Computed values

Calculations on Ni<sub>6</sub>In<sub>2</sub>N [Fm-3m, no. 225] with HSE06 yield a theoretical band gap E<sub>g</sub> of 0.00 eV. With LAK, we obtain for ZrRuNiSi<sub>2</sub> [I-4m2, no. 119] a theoretical band gap E<sub>g</sub> of 0.00 eV. Calculations on LaYCN<sub>2</sub>O<sub>2</sub> [P3m1, no. 156] (under an applied pressure of 15 GPa) with rSCAN yield a theoretical band gap E<sub>g</sub> of 4.32 eV. Calculations on Ti2MoNbRu4 [P4/mmm] with r²SCAN yield a theoretical band gap E<sub>g</sub> of 0.00 eV. With HSE06, we obtain for In₂LaNaCl₆ [R3] a theoretical band gap E<sub>g</sub> of 4.69 eV. With HSE06, we obtain for TiO<sub>2</sub>-II [Pbcn, no. 60] (under +5.4% shear between [001] and [100]) a theoretical band gap E<sub>g</sub> of 4.14 eV. Experimentally, TiO2 (Pbcn) has a band gap of 3.18 eV (powder, nanostructure, valence-loss EELS and UV-VIS diffuse reflectance). Calculations on orthorhombic PbBr<sub>2</sub> (under an applied pressure of 2 GPa) with r²SCAN yield a theoretical band gap E<sub>g</sub> of 3.61 eV. In the lab, PbBr2 (Pnma) at ambient pressure shows a band gap of 4.1 eV (8 K, two-photon excitation spectroscopy). With HSE06, we obtain for Hf<sub>8</sub>Ir<sub>2</sub>AgAu [I4/mmm, no. 139] a theoretical band gap E<sub>g</sub> of 0.00 eV. Calculations on InS [Pnnm, no. 58] with vdW-DF2 yield a theoretical band gap E<sub>g</sub> of 1.15 eV. Experimentally, it has a band gap of 2.07 eV (β, orthorhombic, indirect). Calculations on HfO<sub>2</sub> [Pca2<sub>1</sub>, no. 29] (-1% uniaxial strain parallel to [010]) with HSE06 yield a theoretical band gap E<sub>g</sub> of 6.07 eV. As measured, unstrained HfO2 (phase not stated) has a band gap of 5.9 eV. Calculations on Zn<sub>2</sub>Al<sub>2</sub>S<sub>2</sub>Se<sub>3</sub> [P-3m1, no. 164] with HSEsol yield a theoretical band gap E<sub>g</sub> of 1.18 eV. With r2SCANh, we obtain for Ag2CdGeS2Se2 [Fmm2] (on the lattice of Ag2CdSiS2Se2) a theoretical band gap E<sub>g</sub> of 1.16 eV. Calculations on ordered Pb<sub>2</sub>SnSe<sub>0.5</sub>Te<sub>2.5</sub> [P3m1, no. 156] with DD-r2SCANH yield a theoretical band gap E<sub>g</sub> of 0.77 eV. With HSE12, we obtain for SrZn<sub>3</sub>Ga [I4mm, no. 107] a theoretical band gap E<sub>g</sub> of 0.00 eV. With HSE12, we obtain for Bi<sub>2</sub>Ti<sub>4</sub>O<sub>11</sub> [C2/m, no. 12] (under uniaxial strain of +1% in the [010] direction, other dimensions fixed) a theoretical band gap E<sub>g</sub> of 3.98 eV. In experiments on unstrained Bi2Ti4O11 (monoclinic, C2/c), the optical gap is 3.24 eV (powder, UV-Vis diffuse reflectance). With GFN1-xTB (tight binding), we obtain for r-BN [R3m, no. 160] (-1% uniaxial strain parallel to [11-20]) a theoretical band gap E<sub>g</sub> of 4.04 eV. In experiments on unstrained BN (3-layer polytype, R3m), the optical gap is 5.95 eV (8 K, micro-photoluminescence). With GW (G0W0 from r2SCAN), we obtain for ordered Mg<sub>0.5</sub>Zn<sub>0.5</sub>O [R3m, no. 160] (+3.6% equibiaxial strain in (10-10), other strain components zero) a theoretical band gap E<sub>g</sub> of 3.31 eV. Measurements on Mg0.5Zn0.5O (alloy, P63mc) find a band gap of 4.5 eV (film). Calculations on SrAg3Ga2 [P6/mmm] with HSE06 yield a theoretical band gap E<sub>g</sub> of 0.00 eV. With PBEsol, we obtain for Sn<sub>2</sub>Si [P3m1, no. 156] a theoretical band gap E<sub>g</sub> of 0.00 eV. Calculations on ordered Sc<sub>0.8</sub>Ga<sub>0.2</sub>N [I4/m, no. 87] (using the Sc<sub>4</sub>InN<sub>5</sub> cell parameters) with r²SCAN yield a theoretical band gap E<sub>g</sub> of 1.02 eV. Calculations on Sn2CSi [R3m] with HSE06 yield a theoretical band gap E<sub>g</sub> of 0.00 eV. Calculations on K<sub>2</sub>GeClBr<sub>3</sub> [Immm, no. 71] (using the Rb<sub>2</sub>GeClBr<sub>3</sub> cell parameters) with HSE06 yield a theoretical band gap E<sub>g</sub> of 1.86 eV. Calculations on Ca2Co4B4ON [Cmmm] (+1.2% uniaxial strain along [100]) with r2SCAN+rVV10 yield a theoretical band gap E<sub>g</sub> of 0.00 eV. Calculations on hexagonal YSi<sub>2</sub> (+0.8% uniaxial strain parallel to [0001]) with r²SCAN yield a theoretical band gap E<sub>g</sub> of 0.00 eV. Experimentally, unstrained YSi2 (phase not stated) has a band gap of 0 eV (metallic, no gap). With LDA, we obtain for BaAg<sub>2</sub>SnS<sub>2</sub>Te<sub>2</sub> [C2, no. 5] a theoretical band gap E<sub>g</sub> of 0.33 eV. Calculations on NiO [R-3m, no. 166] with r2SCANh (remark: doubtful: the step to a band edge, which was taken from another method's bands, may not hold here) yield a theoretical band gap E<sub>g</sub> of 3.88 eV. In experiments on it, the band gap is 4.0 eV (powder, O K-edge x-ray emission and absorption). With HSE06, we obtain for ordered Mg<sub>2</sub>Sn<sub>0.5</sub>Si<sub>0.5</sub>O<sub>4</sub> [F-43m, no. 216] a theoretical band gap E<sub>g</sub> of 5.04 eV. Calculations on K<sub>4</sub>GaI<sub>5</sub> [I4, no. 79] with RS-DDH+SOC yield a theoretical band gap E<sub>g</sub> of 4.85 eV. Calculations on FeRuIr<sub>6</sub> [Cmmm, no. 65] with HSE06 (remark: not the ground state) yield a theoretical band gap E<sub>g</sub> of 0.00 eV. With r2SCAN+rVV10, we obtain for tetradymite (Bi2Te2S) [R-3m] a theoretical band gap E<sub>g</sub> of 0.57 eV. Experiment gives it a band gap of 0.22 eV (polycrystal, from the Seebeck coefficient against temperature). With r2SCAN+rVV10, we obtain for SrNi<sub>2</sub>Ge<sub>2</sub> [Fmmm, no. 69] a theoretical band gap E<sub>g</sub> of 0.00 eV. Experimentally, SrNi2Ge2 (ThCr2Si2 type, I4/mmm) has a band gap of 0 eV (a metal, no gap). Calculations on CsAg<sub>3</sub>Se<sub>2</sub> [P-3m1, no. 164] with HSE06 yield a theoretical band gap E<sub>g</sub> of 2.83 eV.